formula; symmetry; system; method; remark; result; measured
Bi2Sb2S3Te3; Cm; neutral S vacancy (site 3 of 3), 30-atom cell, from the pure elements; MACE-MPA-0+D3(BJ) (machine-learned potential); -; formation energy 1.73 eV; -
W2MoGe2Si4; Fmm2; -; GGA-PBEsol; -; volume 13.9 Å³ per atom; -
BVS4 (100); I-4; 10.1 Å film; PET-OMat-S (machine-learned potential); -; surface energy 0.15 J/m²; -
TaB; Fm-3m; (110) surface, 11.4 Å film; PBE+SOC; -; calculated band gap 0.00 eV; bulk TaB (Cmcm): band gap = 0 eV (a metal, no gap)
BaCO3; C2/m; boron incorporated on the carbon sublattice, 16.7% B; PBE0@PBE; doubtful; "net spin moment of the cell 0.985 μB; largest spin moment on one atom 0.174 μB"; -
ZrSi2; Cmcm; -; GGA-PBE; -; volume 16.8 Å³ per atom; volume = 16.71 Å³/atom (diffraction)
InGaMgO4 (11-20); R3m; 5.1 Å film; DFT-LDA; -; calculated smallest direct gap 1.376 eV; -
HfSSe; P3m1; -; HSE06@PBE; -; calculated band gap 1.35 eV; -
WMoSe4; Pmma; atomically thin sheet, 1 layer; PBE+D3(BJ); -; formation energy -0.51 eV per atom; -
W2MoSi6 (001); C222; 13.2 Å film; GGA-PBE; -; work function 4.29 eV; -
La3YO6; Pm; fluorine incorporated on the oxygen sublattice (site 1 of 6), 16.7% F; optB88-vdW; -; "calculated widest gap near the Fermi level 3.425 eV; calculated gap between filled and empty levels 0.000 eV"; -
TiSnSe4; P2/m; atomically thin sheet, 2 layers; r²SCAN; -; density of states within about 0.2 eV of the Fermi level 0.225 states/eV per atom; -
nickeline (NiAs); P63/mmc; neutral Ni vacancy, 32-atom cell, Ni-rich; DFT-LDA; -; formation energy 0.85 eV; -
Mo2SeTe3; P3m1; chlorine incorporated on the tellurium sublattice (site 1 of 3), 1 in 12; optB88-vdW; doubtful: it includes the strain energy of another functional's geometry; substitution energy -0.57 eV; -
B6P5As; Cm; carbon incorporated on the phosphorus sublattice (site 4 of 5), 1 in 15; PET-OMat-S (machine-learned potential); -; substitution energy 1.86 eV; -
Mn3Pt; P63/mmc; -; GGA-PBEsol; -; formation energy -0.24 eV per atom; -